[r2SCAN+rVV10] HfMo2O8 (space group P-3m1): heat of formation = -2.6 eV atom⁻¹
[DFT-PBEsol] Pt4Sn (space group P4/m): D_calc = 18.82 g/cc, decomposition energy ΔEd (compound minus competing phases) = 33 meV/atom, density of states at the Fermi energy = 0.96 per eV per atom
[DFT-r2SCAN] HgSi2O4 (0001) (space group P3m1): E_surf = 0.0 J m⁻²
[DFT-r2SCAN] CsIr2Si2 (space group I4/mmm): compression modulus = 50 GPa
[DFT-r2SCAN] Mg6CdO7 (space group R-3m): volume per atom = 10 Å3/atom
[DFT-r2SCAN] Na2PtCuAl4Ge2 (space group I4/mmm): decomposition energy ΔEd (compound minus competing phases) = 34 meV/atom, density of states at the Fermi energy = 0.08 per eV per atom
[r2SCAN+rVV10] Ba3SiO (space group R-3): D_calc = 4.58 g/cc, decomposition energy ΔEd (compound minus competing phases) = 242 meV/atom, cohesive energy Ec = 4.07 eV atom⁻¹, density of states at the Fermi energy = 0.45 per eV per atom
[DFT-r2SCAN] CaAl3 (space group Cmcm), no spin: calculated band gap = 0.0 eV
[DFT-r2SCAN] Nd4SmTbTa2N8 (space group C2/m): volume per atom = 14 Å3/atom
[r2SCAN+rVV10] Cs2Li5Bi2 (space group P-3m1): D_calc = 3.95 g/cc, decomposition energy ΔEd (compound minus competing phases) = 44 meV/atom, cohesive energy Ec = 2.15 eV atom⁻¹, density of states at the Fermi energy = 0.16 per eV per atom
[DFT-r2SCAN] MoAlSi (space group P3212): spin polarization of the current (negative for minority spin) = 0.00 %, minimum plasma energy ħω_p over all directions = 2.43 eV, largest principal value of the plasma frequency tensor = 3.84 eV, bulk resistivity times mean free path, ρ0λ = 18.0 10⁻¹⁶ Ω m², best-axis ρλ product = 11.9 10⁻¹⁶ Ω m², resistivity × electron MFP, worst axis = 24.3 10⁻¹⁶ Ω m²
[RPBE] Co4AsP3 (space group P21/m), (001) surface: DFT-RPBE adsorption energy E_ads of H = -0.01 eV
[DFT-r2SCAN] HfIr5Ga2 (space group I4/mmm): compression modulus = 274 GPa
[DFT-r2SCAN] Cr3Si-type Ta3Pt: D_calc = 17.80 g/cc, cohesive energy Ec = 7.85 eV atom⁻¹, density of states at the Fermi energy = 1.23 per eV per atom
[DFT-r2SCAN] BaSiBO4F (space group P21/c): D_calc = 4.00 g/cc, decomposition energy ΔEd (compound minus competing phases) = 74 meV/atom, cohesive energy Ec = 6.29 eV atom⁻¹
[DFT-r2SCAN] UNTe (space group P4/nmm) (remark: the magnetic order is undecided): total magnetic moment per atom = 0.3 μ_B/atom
[DFT-r2SCAN] BaMgVN3 (space group Cmcm): calculated band gap = 0.1 eV
[r2SCAN+rVV10] CdZnTe2 (space group Pna2_1): modulus of rigidity = 18 GPa, Young's modulus = 48 GPa
[DFT-r2SCAN] LaYPb6 (space group Fm-3m): modulus of rigidity = 16 GPa, Young's modulus = 43 GPa
[DFT-HSE06] ZrRuTe (space group Pnma): calculated band gap = 0.0 eV
[DFT-r2SCAN] Ba3Lu4O9 (space group R32): volume per atom = 16 Å3/atom [experiment: Ba3Lu4O9 (R3): volume = 16.24 Å³/atom (diffraction)]
[DFT-HSE06] NaAlS2 (space group R-3m): calculated Eg^dir = 4.11 eV
[DFT-r2SCAN] Sr3Mg8Rh4 (110) (space group Fm-3m): work function Φ = 2.9 eV
[r2SCAN+rVV10] CsHgCl3 (space group P3_2): total magnetic moment per atom = 0.0 μ_B/atom